According to PBEsol, Mn2Ga2Si (space group #164) (spins alternating (11-20) planes) has a volume of 13.8 Å³/atom.

At the PBEsol level, Ti3MoAl2 (space group #164) (-0.75% uniaxial strain along [0001]) shows a volume of 15.6 Å³/atom.

According to r2SCAN, Ag4InSn2Sb (space group #139) has a volume of 23.6 Å³/atom.

At the PET-MAD-S 1.6 (machine-learned potential) level, cubic perovskite BaNbO3 (-0.5% biaxial strain in the (111) plane) shows a volume of 13.7 Å³/atom. Measurements on unstrained BaNbO3 (Pm-3m) find a volume of 13.18 Å³/atom (diffraction).